TiZrCGe in P-6m2 by DFT-PBEsol → intrinsic resistivity at 300 K 23 uOhm cm
BN in F-43m by rev-vdW-DF2 → E_form -1.4 eV/atom [measured: formation enthalpy = -266.9 kJ/mol (powder, 298.15 K, fluorine bomb calorimetry)]
Mo5Al intermetallic in Cmmm by PET-MAD-S 1.6 (machine-learned potential) → softest optical mode frequency at q = 0 (negative if unstable) 125.8 1/cm
YPtAu2 intermetallic in I4/mmm by BEEF-vdW → E_form -0.8 eV/atom